{"compound": "UPt", "space_group": "R-3m", "system": "(11-20) surface, 4.3 Å film", "method": "PBEsol+SOC", "work function [eV]": 4.0}
{"compound": "Ni₂Co₂Fe", "space_group": "R3m", "system": "(112̄0) surface plane, 3.7 Å film", "method": "MEAM (force field)", "surface formation energy [J m⁻²]": 2.1}
{"compound": "orthorhombic CsO4I", "space_group": "Pnma", "experiment": "volume = 21.20 Å³/atom (diffraction)", "method": "r2SCAN meta-GGA", "atomic volume [A^3/atom]": 21}
{"compound": "Ga₇As₂Sb₅", "space_group": "I4̄m2", "method": "r2SCAN meta-GGA", "unit cell dimension a [Å]": 4.248, "lattice parameter c [Å]": 41.92}
{"compound": "Ga₃ZnAu₄Ba₂", "space_group": "C222", "system": "lead substitutional on gallium (4-fold site), 1 in 9", "method": "r2SCAN meta-GGA", "D(E) averaged from about 0.4 eV below to about 0.4 eV above EF [states/eV per atom]": 0.476}
{"compound": "In₂Zn₃Ge₃N₈", "space_group": "Cmm2", "method": "EV93", "D(E) averaged from about 0.4 eV below to about 0.4 eV above EF [states/eV per atom]": 0.079}
{"compound": "Ge₃S₂Se", "space_group": "P2₁/m", "system": "phosphorus substitutional on sulfur (site 1 of 2), 25% P", "method": "r2SCAN+rVV10", "calculated HOMO-LUMO energy gap ΔEHL [eV]": 0.000}
{"compound": "RhSrAs", "space_group": "P6₃/mmc", "system": "(112̄0) surface plane, 4.2 Å film", "method": "r2SCAN+SOC", "remark": "doubtful: it includes the strain energy of another functional's geometry", "surface formation energy [J m⁻²]": 1.0}
{"compound": "NiAs-type aluminum arsenide", "system": "beryllium substitutional on aluminum, 1 in 18", "method": "GGA-PBEsol", "D(E) averaged from about 0.4 eV below to about 0.4 eV above EF [states/eV per atom]": 0.273}
{"compound": "FeSbTe", "space_group": "Pnma", "method": "HSE06 hybrid DFT", "remark": "not the ground state; doubtful: it relaxed to a cell whose proportions differ from the given one's by over 8%", "net magnetization [μ_B/atom]": 1.0}
{"compound": "GaNi₂La₂", "space_group": "Cmmm", "system": "neutral nickel monovacancy, 30-atom cell", "method": "HSE06 hybrid DFT", "D(E) averaged from about 0.4 eV below to about 0.4 eV above EF [states/eV per atom]": 0.594}
{"compound": "wurtz-stannite GaCd₂AgS₄", "system": "titanium substitutional on gallium, 1 in 4", "experiment": "undoped GaCd2AgS4 (Pmn21): band gap = 2.28 eV (single crystal, 297 K, optical absorption edge)", "method": "PBE0", "calculated largest gap near EF [eV]": 2.242, "calculated HOMO-LUMO energy gap ΔEHL [eV]": 2.242, "total spin moment ms of the cell [μ_B]": 1, "highest spin magnetic moment among all atomic sites [μ_B]": 0.833}
{"compound": "Sr2IrCoSi2", "space_group": "P-4m2", "method": "AM05", "D(E) averaged from about 0.4 eV below to about 0.4 eV above EF [states/eV per atom]": 0.551}
{"compound": "ZrSc₄N₅", "space_group": "Immm", "system": "(0 1 0) surface plane, 8.9 Å film", "method": "GGA-PBEsol", "calculated band gap Eg [eV]": 0.0}
{"compound": "TaCoBaO₅", "space_group": "C2/c", "system": "(0 1 0) surface plane, 9.5 Å film", "method": "HSE06 hybrid DFT", "ionization potential [eV]": 6.2}
{"compound": "1T-SiTe2", "space_group": "P-3m1", "system": "Ir substituting for Si, 1 in 9", "method": "HSE06 hybrid DFT", "remark": "doubtful: it includes the strain energy of another functional's geometry", "substitution energy E_sub [eV]": -2.2}
{"compound": "Zn₂HgTe₃", "space_group": "Pm", "method": "optB86b-vdW", "calculated largest gap near EF [eV]": 0.282, "calculated HOMO-LUMO energy gap ΔEHL [eV]": 0.282}
{"compound": "CuAu₃", "space_group": "Pmmn", "system": "(0 0 1) surface plane, 9.8 Å film", "method": "GGA-PBEsol", "remark": "doubtful", "D(E) averaged from about 0.2 eV below to about 0.2 eV above EF [states/eV per atom]": 0.330}
{"compound": "Ga₃NP₂", "space_group": "I4̄m2", "system": "(1 0 0) surface plane, 7.3 Å film", "method": "r2SCAN meta-GGA", "calculated minimum direct band gap [eV]": 0.777}
{"compound": "Zn₅Pt₆Zr", "space_group": "Cmmm", "system": "(0 1 0) surface plane, 18.0 Å film", "method": "HISS", "calculated band gap Eg [eV]": 0.0}
{"compound": "Pt₅RhTa₆", "space_group": "Immm", "system": "(0 0 1) surface plane, 5.9 Å film", "method": "PET-OMat-S (machine-learned potential)", "surface formation energy [J m⁻²]": 2.4}
{"compound": "ordered Sn₀.₂₅Ge₀.₇₅Se₀.₂₅S₀.₂₅Te₀.₅", "space_group": "Pm", "method": "GGA-PBEsol", "remark": "doubtful: the gap is so narrow that the bands may be inverted", "hole conductivity effective mass (directional harmonic mean) [m_e]": 0.096}
{"compound": "CeO", "space_group": "Fm-3m", "system": "(001) surface, 14.8 Å film", "method": "HSE03", "work function [eV]": 2.1}
{"compound": "ZrIn2", "space_group": "I41/amd", "system": "(001) surface, 20.3 Å film", "method": "r2SCAN+SOC", "remark": "doubtful: it includes the strain energy of another functional's geometry", "surface formation energy [J m⁻²]": 1.1}